[r2SCAN] AlFe2Mn (No. 139): V/N = 12.6 Å3/atom
[HSE06+D3] Br2Te2Zr (No. 12): V/N = 28.7 Å3/atom
[r2SCAN] CrLa2O6 (No. 15): V/N = 14.2 Å3/atom [experiment: volume = 14.26 Å³/atom (diffraction)]
[r2SCAN+rVV10] defect chalcopyrite Al2HgTe4: V/N = 32.1 Å3/atom
[r2SCAN] Pd13Sn9 (No. 152): V/N = 17.7 Å3/atom
[r2SCAN] MoNiP3W (No. 12): V/N = 14.0 Å3/atom
[r2SCAN+U] Ca3Co4O32P8SnSr4 (No. 1): V/N = 12.7 Å3/atom
[HSE06] FKO4SSn (No. 2): V/N = 17.5 Å3/atom [experiment: volume = 16.49 Å³/atom (diffraction)]
[r2SCAN] BaCd11 (No. 141): V/N = 23.5 Å3/atom
[r2SCAN+rVV10] NbTe4Tl3 (No. 217): V/N = 35.4 Å3/atom
[r2SCAN] Al7N8Y (No. 8): V/N = 11.3 Å3/atom
[r2SCAN] monoclinic Cu2S3Si: V/N = 17.4 Å3/atom